Calculated properties

Q: What does DFT-HSE06 give for a (100)-oriented surface of NiIn₂ [Fddd] (7.9 Å film)?
A: The density of states within about 0.2 eV of the Fermi level is 0.366 states/eV per atom.

Q: What does SOGGA give for Mo₃ReS₆Se₂ [Pmm2] (remark: doubtful: a reported test of magnetic order or of stability may not show what is said of it)?
A: The density of states within about 0.4 eV of the Fermi level is 0.296 states/eV per atom.

Task: estimate the HISS result for TaNb₅As₂P₄ [P1].
Answer: calculated gap between filled and empty levels 0.000 eV

Q: What does DFT-HSE06 give for fluorite-type AuIn₂ (remark: doubtful)?
A: The density of states within about 0.4 eV of the Fermi level is 0.248 states/eV per atom.

Task: estimate the DFT-HSE06 result for the point defect Mo_Y in M-yttrium tantalate (1 in 8).
Answer: calculated widest gap near the Fermi level 3.245 eV, calculated gap between filled and empty levels 3.245 eV, net spin moment of the cell 3 μB and largest spin moment on one atom 1.950 μB
In the lab, undoped YTaO4 (C2/c) shows a band gap of 5.0 eV (transmittance).

Task: estimate the DFT-r2SCAN result for a (100)-oriented surface of MgCd₄S₃Te₂ [I4̄m2] (8.6 Å film).
Answer: calculated band gap 1.72 eV

Task: estimate the DFT-PBEsol result for the point defect Sc_Nb (6-fold site) in Nb₃B₂ [P4/mbm] (1 in 18).
Answer: substitution energy 1.06 eV

Q: What does optB88-vdW give for a (110)-oriented surface of XA-type Fe₂CoSi (3.9 Å film) (remark: doubtful: it includes the strain energy of another functional's geometry)?
A: The surface energy is 2.46 J/m².

Q: What does vdW-DF2 give for the point defect As_Te (next to 3 Ba, 2 Ca and 1 Sr) in Ba₂SrCaTe₄ [P2/m] (6.25% As)?
A: The net spin moment of the cell is 0.915 μB and the largest spin moment on one atom is 0.566 μB.

Q: What does HSE06+D3(BJ) give for a sheet of TiSTe [P2/m] (1 layer) (remark: doubtful: it includes the strain energy of another functional's geometry)?
A: The energy of formation is -1.02 eV per atom.

Task: estimate the DFT (LDA) result for a (001)-oriented surface of Ba₂AgO₄ [I4/mmm] (12.9 Å film) (remark: doubtful: it includes the strain energy of another functional's geometry).
Answer: surface energy 0.67 J/m²

Task: estimate the DFT-r2SCAN result for the (100) surface of USbSe [P4/nmm] (6.1 Å film).
Answer: density of states within about 0.2 eV of the Fermi level 0.602 states/eV per atom and spin polarisation near the Fermi level 51.38 %

Task: estimate the r2SCAN+SOC result for Sc₂PdCu [P4/mmm].
Answer: energy of formation -0.61 eV per atom

Q: What does DFT-HSE06 give for Ta₂VN₃ [R32]?
A: The volume is 10.0 Å³ per atom.

Q: What does rev-vdW-DF2 give for a (001)-oriented surface of Mg₈AuAl₂ [Immm] (21.4 Å film)?
A: The density of states within about 0.2 eV of the Fermi level is 0.378 states/eV per atom.

Task: estimate the DFT (LDA) result for a (101̄0)-oriented surface of CaScSe₂ [R3̄m] (3.4 Å film).
Answer: work function 4.24 eV